DFT results

## AgPdSr2 [P4/mmm, no. 123]
r2SCAN results
ΔEf: -0.4 eV/atom

## Al3NiPt2 [P4/mmm, no. 123]
HSE06 results
calculated energy gap: 0.0 eV

## CaRuPb2O6 [R-3], +1.5% uniaxial strain along [1-100]
PBEsol results
volume: 14 Å³ per atom

## Rb3NaAu2Bi2 [Pm]
PBEsol+D3(BJ) results
electron band mass: 0.22 m_0

## Al3Ga3InAs7 [R3m, no. 160], -1.5% (0001) biaxial strain
HSE06 results
calculated energy gap: 1.3 eV

## Hf3TiO8 [Pm-3m]
rev-vdW-DF2 results
ΔEf: -3.5 eV/atom

## Y3ScO6 [R3]
r2SCAN results
volume: 14 Å³ per atom

## SnPbS2 [Amm2, no. 38], -0.5% (001) biaxial strain
rSCAN results
electron band mass: 0.22 m_0

## Co3Mo [P4/mmm, no. 123]
MACE-MPA-0 (machine-learned potential) results
volume: 12 Å³ per atom
expt.: Co3Mo (P63/mmc): volume 11.69 Å³/atom (diffraction)

## CdMg2O3 [P2/m, no. 10]
r2SCAN-L results
volume: 11 Å³ per atom

## SiH8 [I-4m2, no. 119]
vdW-DF-C09 results
lowest zone-center optical phonon frequency (negative if imaginary): 58.76 1/cm

## CaSiP2O8 [C2/c]
PBEsol results
volume: 11 Å³ per atom